compound  space group  functional  volume [Å³ per atom]  experiment
LuCu₂ScS₄  P2/m, #10  HSEsol  18.7  -
RhO2H  Pnnm  PBE+D3  8.2  -
Mn₇Fe₂Sb₈  Cm, #8  r²SCAN  20.4  -
Pr₂NiTiO₆  P2₁/c, #14  r²SCAN  12.0  -
MnZrNb₂O₈  P2, #3  r2SCAN+U  11.9  -
CoGa₂  P4/mmm, #123  r²SCAN  14.6  -
ordered CuFeTe₀.₅S₁.₅  C2, #5  r²SCAN  19.8  -
Cs₃NiCl₅  I4/mcm, #140  r2SCAN+U  34.9  -
Cs2PdI2Cl4  I4/mmm  HSEsol  32.3  volume 33.15 Å³/atom (diffraction)
NiMn7O12  C2/c  r2SCAN+U  10.4  -
CsBeF₃  Pm-3m, #221  r2SCAN0  12.5  CsBeF3 (Pnma): volume 18.54 Å³/atom (diffraction)
Y₂HgS₄  Fd-3m, #227  r²SCAN  25.6  -
KTaSe₃  P6₃mc, #186  GGA-PBE  29.4  -
caesium perchlorate  P-3m1, #164  r²SCAN  19.7  CsClO4 (F-43m): volume 21.01 Å³/atom (diffraction)
orthorhombic oxovanadium(IV) sulfate  -  r2SCAN+U  11.8  volume 11.72 Å³/atom (diffraction)
Cs₃CuBr₂F₃  P2/m, #10  r²SCAN  27.2  -
Na3HTe  Pm-3m  HSE  21.1  -
Nb₅Rh₃N  P6₃/mcm, #193  r²SCAN  15.1  -
RbBa₂Br₅  I4/mcm, #140  r2SCAN+rVV10  35.0  -
ordered Zr₀.₂₅Ti₀.₇₅H  Fm-3m, #225  r²SCAN  10.7  -
ordered ZrW₀.₅Mo₁.₅  R-3m, #166  r²SCAN  18.3  -
Cs₆AsBr₂Cl  P2₁/c, #14  r2SCAN+rVV10  50.1  -
Rb2NbCl6  I4/mmm  r2SCAN+rVV10  27.4  -
K₄AgF₅  Immm, #71  HSE  18.5  -